When rhombohedral SnCdSeTe [R3m, #160] (in the SnGeSeTe lattice) is calculated with rVV10, the wavenumber of the lowest-lying optical phonon at the Brillouin zone centre (negative if imaginary) is 48.63 cm-1.
When trigonal Ga₃AlN₄ [P3m1, #156] (-2.25% strain applied along the [0001] axis) is calculated with PBE, the wavenumber of the lowest-lying optical phonon at the Brillouin zone centre (negative if imaginary) is 110.1 cm-1, the average high-frequency dielectric constant is 5.473, the directionally averaged long-wavelength refractive index is 2.340 and the birefringence Δn (ne − no) is 0.013.
When rhombohedral SnC₇ [R3, #146] is calculated with PBE, the wavenumber of the lowest-lying optical phonon at the Brillouin zone centre (negative if imaginary) is -236.8 cm-1.
We ran r2SCAN on orthorhombic RuCuAl₁₂ [Amm2, #38] (under 10 GPa pressure) and found that its wavenumber of the lowest-lying optical phonon at the Brillouin zone centre (negative if imaginary) is -30.38 cm-1.
We ran GFN1-xTB (tight binding) on ruthenium metal (+1% (0001) biaxial strain, out-of-plane dimension fixed) and found that its wavenumber of the lowest-lying optical phonon at the Brillouin zone centre (negative if imaginary) is 153.1 cm-1.
We ran PBE on trigonal B₂NP [P3m1, #156] (+2% (112̄0) biaxial strain) and found that its wavenumber of the lowest-lying optical phonon at the Brillouin zone centre (negative if imaginary) is 281.5 cm-1.
We ran rigid-ion Morse (force field) on rhombohedral Mg₂TiGeO₆ [R3, #146] and found that its wavenumber of the lowest-lying optical phonon at the Brillouin zone centre (negative if imaginary) is 208.2 cm-1.
We ran SevenNet-l3i5 (machine-learned potential) on orthorhombic Fe₅Co₃Ni₂ [Cmmm, #65] and found that its wavenumber of the lowest-lying optical phonon at the Brillouin zone centre (negative if imaginary) is 105.8 cm-1.
When hexagonal Ge₃Si₃N₈ [P6̄, #174] (+2.4% (0001) biaxial strain) is calculated with PBEsol, the wavenumber of the lowest-lying optical phonon at the Brillouin zone centre (negative if imaginary) is 137.3 cm-1 and the average high-frequency dielectric constant is 4.840.
We ran r2SCAN+D3(BJ) on 1T-HfTe2 [P-3m1] and found that its wavenumber of the lowest-lying optical phonon at the Brillouin zone centre (negative if imaginary) is 93.17 cm-1.
We ran MACE-MPA-0+D3(BJ) (machine-learned potential) on tetragonal Ta₂SnTiO₈ [I4̄2m, #121] and found that its wavenumber of the lowest-lying optical phonon at the Brillouin zone centre (negative if imaginary) is -181.5 cm-1.
We ran PBE+D3(BJ) on trigonal Ga₄TeSeS₂ [P3m1, #156] (+1.6% (0001) biaxial strain) and found that its wavenumber of the lowest-lying optical phonon at the Brillouin zone centre (negative if imaginary) is 21.64 cm-1.
In the lab, Ge3N4 (Fd-3m) shows a refractive index of 2.4 (Brillouin scattering combined with laser ultrasonics). We ran PBE on cubic spinel germanium(IV) nitride and found that its wavenumber of the lowest-lying optical phonon at the Brillouin zone centre (negative if imaginary) is 142.6 cm-1, its average high-frequency dielectric constant is 7.079, its directionally averaged long-wavelength refractive index is 2.661 and its birefringence Δn (ne − no) is 0.000.
We ran SevenNet-l3i5 (machine-learned potential) on orthorhombic Li₂TaNbO₆ [Pmm2, #25] and found that its wavenumber of the lowest-lying optical phonon at the Brillouin zone centre (negative if imaginary) is -155.4 cm-1.
We ran PBE on Rb2NiTe2 [Immm] (+3% shear strain between [100] and [010]) and found that its wavenumber of the lowest-lying optical phonon at the Brillouin zone centre (negative if imaginary) is 38.79 cm-1.
We ran Tersoff (force field) on orthorhombic GeSi₃ [Pmc2₁, #26] (under +6.75% shear between [001] and [100]) and found that its wavenumber of the lowest-lying optical phonon at the Brillouin zone centre (negative if imaginary) is 118.3 cm-1.
We ran SevenNet-0 (machine-learned potential) on tetragonal Sn₂SSe [P4/mmm, #123] (in the Cd₂SSe lattice) and found that its wavenumber of the lowest-lying optical phonon at the Brillouin zone centre (negative if imaginary) is -42.73 cm-1.
When GaPO4 [I-4] is calculated with PBE+D3(BJ)-ATM, the wavenumber of the lowest-lying optical phonon at the Brillouin zone centre (negative if imaginary) is 138.8 cm-1.
When rhombohedral zinc silicon nitride [R3m, #160] is calculated with PET-OMat-S (machine-learned potential), the wavenumber of the lowest-lying optical phonon at the Brillouin zone centre (negative if imaginary) is 175.6 cm-1.
When tetragonal Y₂BiO₂ [I4/mmm, #139] is calculated with PBEsol, the wavenumber of the lowest-lying optical phonon at the Brillouin zone centre (negative if imaginary) is 62.15 cm-1.
When unstrained CuBr (F-43m) is measured, the electronic permittivity is 4.4 (optical dielectric constant) and the refractive index is 2.116 (at 589 nm). When cuprous bromide-IV (+1.5% (001) biaxial strain) is calculated with PBE+D3(BJ) (remark: doubtful: the cell may not be fully relaxed), the wavenumber of the lowest-lying optical phonon at the Brillouin zone centre (negative if imaginary) is 52.96 cm-1, the average high-frequency dielectric constant is 5.526 and the directionally averaged long-wavelength refractive index is 2.351.
When Ruddlesden-Popper Ba₂ZrS₄ is calculated with PET-OMAD-S (machine-learned potential), the wavenumber of the lowest-lying optical phonon at the Brillouin zone centre (negative if imaginary) is 48.44 cm-1.
When tetragonal BaAl₂SnO₆ [P4/mmm, #123] is calculated with MACE-MPA-0 (machine-learned potential), the wavenumber of the lowest-lying optical phonon at the Brillouin zone centre (negative if imaginary) is -165.8 cm-1.
We ran PBE on CuPt-ordered In₂AsSb and found that its wavenumber of the lowest-lying optical phonon at the Brillouin zone centre (negative if imaginary) is 36.88 cm-1.
We ran PBEsol on cubic Au₃Bi [Fm3̄m, #225] and found that its wavenumber of the lowest-lying optical phonon at the Brillouin zone centre (negative if imaginary) is 57.81 cm-1.
Measurements on unstrained Cs2SnCl6 (Fm-3m) find a refractive index of 1.672 (powder, at 589 nm, grain immersion in white light). We ran PBE on vacancy-ordered double perovskite cesium tin(IV) chloride (-2% (001) biaxial strain) and found that its wavenumber of the lowest-lying optical phonon at the Brillouin zone centre (negative if imaginary) is 36.04 cm-1, its average high-frequency dielectric constant is 2.750 and its directionally averaged long-wavelength refractive index is 1.658.
We ran PET-OMat-S (machine-learned potential) on Mg2BiVN4 [I-4m2] and found that its wavenumber of the lowest-lying optical phonon at the Brillouin zone centre (negative if imaginary) is -375.9 cm-1.
When Ba6GaN5 [P63/mcm] is calculated with PBE, the wavenumber of the lowest-lying optical phonon at the Brillouin zone centre (negative if imaginary) is 24.48 cm-1.
We ran PET-OMAD-S (machine-learned potential) on tetragonal TaS₄ [P4/mcc, #124] and found that its wavenumber of the lowest-lying optical phonon at the Brillouin zone centre (negative if imaginary) is 93.15 cm-1.
We ran PBE+D3(BJ) on orthorhombic lithium tetrabromogallate [Cmmm, #65] and found that its wavenumber of the lowest-lying optical phonon at the Brillouin zone centre (negative if imaginary) is -63.03 cm-1.
We ran MACE-MPA-0 (machine-learned potential) on Sr2Pd2Zn [C2/c] and found that its wavenumber of the lowest-lying optical phonon at the Brillouin zone centre (negative if imaginary) is 59.90 cm-1.
When willemite-II silicon nitride [I4̄3d, #220] is calculated with PW91, the wavenumber of the lowest-lying optical phonon at the Brillouin zone centre (negative if imaginary) is 276.8 cm-1.